Calculated properties

Q: What does r²SCAN give for Ni2CuAl2 [#156]?
A: The heat of formation is -0.36 eV/atom.

Task: estimate the r²SCAN result for Cd3Pt4Ag [#139] (remark: without LO-TO splitting).
Answer: top zone-centre optical mode 177 cm⁻¹

Q: What does r2SCAN+D3(BJ) give for Ca3Sc2O6 [#139] (lattice fixed to that of Ca3Al2O6)?
A: The computed E_gap is 3.52 eV.

Q: What does rVV10 give for Sb2Te3 [#2]?
A: The calculated density is 5.564 g/cm^3, the mean nearest-neighbour distance is 2.879 Å, the a-axis length is 7.039 Å, the lattice parameter b is 9.547 Å, the unit-cell edge length c is 11.80 Å and the average Te-site bond length (2 nearest neighbors) is 2.888 Å.
When Sb2Te3 (R-3m) is measured, the density is 6.5 g/cm³ (300 K).

Task: estimate the SevenNet-0 (machine-learned potential) result for KNa2TlBrCl3 [#6].
Answer: min. optical phonon freq. at Γ (imag. as negative) 43.52 cm⁻¹

Q: What does optB88-vdW give for ScPtPdZn [#119]?
A: The DOS within ~0.2 eV of E_F is 0.400 states/eV per atom and the ⟨v_F⟩ is 5.490 10⁵ m/s.

Q: What does Stillinger-Weber (force field) give for Cd4ZnS2Se3 [#44]?
A: The min. optical phonon freq. at Γ (imag. as negative) is 68.48 cm⁻¹.

Q: What does r²SCAN give for Hf4RhIn [#123] (+2.4% biaxial strain parallel to (001), zero out-of-plane strain)?
A: The DOS within ~0.2 eV of E_F is 0.618 states/eV per atom, the energy relative to the unstrained structure is 20.59 meV per atom and the ⟨σ_∥⟩ (tension positive) is 6.414 GPa.

Task: estimate the r²SCAN result for Hg6ZnS2Se5 [#160] (+1.12% [0001]/[1-100] shear strain).
Answer: min. optical phonon freq. at Γ (imag. as negative) 13.28 cm⁻¹

Q: What does GGA-PBEsol give for ZrTi2Ga4 [#139]?
A: The basal-plane resistivity due to electron-phonon scattering at 300 K is 49.92 μΩ-cm, the c-axis ρ_e-ph at 300 K is 22.28 μΩ-cm, the electron-phonon coupling constant λ is 0.409 and the mean free path of electrons at 300 K is 3.939 nm.

Task: estimate the PET-MAD-S 1.6 (machine-learned potential) result for Ta2Pd3Ru3Si4 [#139].
Answer: speed of sound (shear waves, polycrystal) 2.560 km/s and Θ_D (elastic) 356.8 K

Task: estimate the PBEsol+D3(BJ) result for Sn5Ge4Si [#160].
Answer: mean atomic volume 27.9 Å³/atom

Q: What does r²SCAN give for Al4BP4Sb [R3m] (at 3 GPa)?
A: The computed E_gap is 0.00 eV.

Task: estimate the PET-OMat-S (machine-learned potential) result for NaTlBa2Br6 [#146].
Answer: mean atomic volume 41.6 Å³/atom

Task: estimate the WC result for Sc4InAl [#187].
Answer: DOS within ~0.2 eV of E_F 1.385 states/eV per atom

Q: What does HSE06+BSE give for Be2Cl3I [#8]?
A: The ground-state direct-exciton binding energy is 1.879 eV, the lowest bright exciton energy is 5.410 eV and the index of refraction at 589 nm (excitons included) is 1.817.

Q: What does PET-OMAD-S (machine-learned potential) give for Ag2O3 [#43] (remark: without LO-TO splitting)?
A: The top zone-centre optical mode is 566 cm⁻¹.

Q: What does r²SCAN give for Y2PdZnO6 [R-3]?
A: The heat of formation is -2.38 eV/atom.

Q: What does r²SCAN give for Ca2N2S [#15] (under uniaxial strain of +1.6% in the [010] direction)?
A: The mean atomic volume is 17.6 Å³/atom.

Q: What does ωB97X give for Cd3BeSeTe3 [#25]?
A: The mean atomic volume is 30.3 Å³/atom.

Task: estimate the GGA-PBEsol result for L10 CoPt [#123] (under uniaxial strain of +1.2% in the [110] direction).
Answer: magnetic moment 1.12 μB/atom
In the lab, unstrained CoPt (P4/mmm) shows a net moment of 1.2 μB/atom.

Q: What does PBEsol on HSE06 bands + SOC give for In3AlN4 [P-43m]?
A: The direction-averaged μ_e at 300 K is 1703 cm²/Vs, the mean μ_e in the strained plane at 300 K is 1703 cm²/Vs, the 300 K electron mobility, perpendicular to the plane of strain is 1703 cm²/Vs, the one-third of the trace of the hole mobility tensor at 300 K is 18.37 cm²/Vs, the average hole drift mobility in the plane of strain at 300 K is 18.37 cm²/Vs and the μ_h,⊥ (⊥ to strained plane, T = 300 K) is 18.37 cm²/Vs.
Experiment gives In0.75Al0.25N (alloy, P63mc) an electron mobility of 2 cm²/(V s) (film, 8e+19 carriers per cm³).

Q: What does DD-r2SCANH give for Cs3Bi2Br9 perovskite (+3% biaxial strain parallel to (0001), zero out-of-plane strain)?
A: The computed minimum vertical band gap is 4.512 eV.
As measured, unstrained Cs3Bi2Br9 (trigonal layered perovskite derivative, P-3m1) has an optical gap of 2.6 eV (powder, UV-vis diffuse reflectance).

Task: estimate the rVV10 result for Sn4TiS4Se6 [P3m1] (+2.25% biaxial strain in the (0001) plane).
Answer: min. optical phonon freq. at Γ (imag. as negative) -87.32 cm⁻¹